First-principles data

Task: estimate the r2SCAN+D3(BJ)-ATM result for ScY2AlO6 in C2/m.
Answer: V/N 11.2 Å³ per atom

Task: estimate the PBEsol+SOC result for VFeIrPt in Pmmm (remark: doubtful).
Answer: magnetic moment 0.39 μ_B/atom

Task: estimate the TASK result for Cu₂Al₃ in P3̄m1 (sheared by +2.4% between the [112̄0] and [0001] axes).
Answer: mean density of states in a window of roughly ±0.2 eV centred on EF 0.184 states/eV per atom

Task: estimate the DFT-PBEsol result for full-Heusler TaRu₂Al.
Answer: V/N 14.4 Å³ per atom

Q: What does PET-MAD-S 1.6 (machine-learned potential) give for Sc₃Al₂GaN₆ in P3m1?
A: The K0 is 163 GPa.

Task: estimate the HSEsol result for FePt₂Ni in P4/mmm (-2.25% strain along the [001] axis, no transverse cell relaxation).
Answer: mean density of states in a window of roughly ±0.2 eV centred on EF 0.299 states/eV per atom, spin polarisation near the Fermi level -43.76 %, maximum spin magnetic moment on a single atom 3.709 μ_B, strain energy Es 7.131 meV atom⁻¹ and uniaxial stress σ (positive in tension) -7.473 GPa

Q: What does DFT-HSE06 give for Zr₂NiGa₃ in R3̄m?
A: The calculated Eg is 0.00 eV.

Q: What does TPSS give for HgNi in Pm-3m (-2.25% biaxial strain in the (001) plane, other dimensions held)?
A: The mean density of states in a window of roughly ±0.2 eV centred on EF is 0.566 states/eV per atom and the average vF is 5.854 10⁵ m/s.

Q: What does DFT-r2SCAN give for AlPS₂Se₂ in C2 (remark: without LO-TO splitting)?
A: The highest-frequency Γ mode without LO–TO splitting is 532 1/cm.

Q: What does DFT-r2SCAN give for Fe₃Co₄Ge in P4/mmm (P = 2 GPa)?
A: The mean density of states in a window of roughly ±0.2 eV centred on EF is 0.273 states/eV per atom, the spin polarisation near the Fermi level is 12.70 % and the maximum spin magnetic moment on a single atom is 3.151 μ_B.

Q: What does DFT-HSE06 give for NaTlInNbTe₄ in I222?
A: The calculated Eg is 1.54 eV.

Task: estimate the DFT-r2SCAN result for Ga₅PAs₃Sb in R3m.
Answer: frequency of the lowest Γ-point optical mode (negative values denote imaginary frequencies) 41.15 1/cm

Q: What does DFT (LDA) give for GaAlSb2 in P2/m?
A: The V/N is 28.5 Å³ per atom.

Q: What does DFT-HSE06 give for Y2Ge in R-3m?
A: The calculated Eg is 0.00 eV.

Task: estimate the DFT-r2SCAN result for MnHfF₆ in Fm3̄m.
Answer: formation energy per atom -3.64 eV atom⁻¹

Q: What does DFT-HSE06 give for t-ZrO₂?
A: The calculated minimum direct energy gap is 5.772 eV.
Experimentally, ZrO2 (tetragonal, P42/nmc) has a smallest direct gap of 5.87 eV (film, nanostructure, 5 nm layers in Al2O3 nanolaminate, Al2O3 absorption subtracted, optical transmission and reflection).

Q: What does vdW-DF3-opt2 give for Zn₃Si₂GeP₆ in C2?
A: The calculated Eg is 0.52 eV.

Q: What does BEEF-vdW give for LaIn₂BiTe₄ in P2/m?
A: The K0 is 25 GPa.

Task: estimate the DFT-HSE06 result for KNa₃Pt₂H₄ in P4̄m2.
Answer: calculated Eg 2.09 eV

Q: What does DFT-PBEsol give for La4C4S3O in Cm?
A: The mh* (harmonic average over directions) is 2.238 m0 and the maximum zone-centre vibrational frequency of the computational cell is 1853 1/cm.

Task: estimate the GAM result for Cu₂ZnGeSe₂STe in P1.
Answer: V/N 24.3 Å³ per atom

Task: estimate the DFT-r2SCAN result for Nb in Fddd.
Answer: frequency of the lowest Γ-point optical mode (negative values denote imaginary frequencies) 12.97 1/cm

Task: estimate the DFT-r2SCAN result for zinc-blende ZnSe.
Answer: direction-averaged lattice contribution to the thermal conductivity at 300 K 19.73 W m⁻¹ K⁻¹ and direction-averaged lattice contribution to the thermal conductivity at 300 K with every element isotopically pure 20.99 W m⁻¹ K⁻¹
Measurements on ZnSe (F-43m) find a thermal conductivity of 17.31 W/(m K) (295 K, photopyroelectric diffusivity and effusivity).

Q: What does DFT-PBEsol give for In2ScAlAs4 in R3m?
A: The formation energy per atom is -0.38 eV atom⁻¹.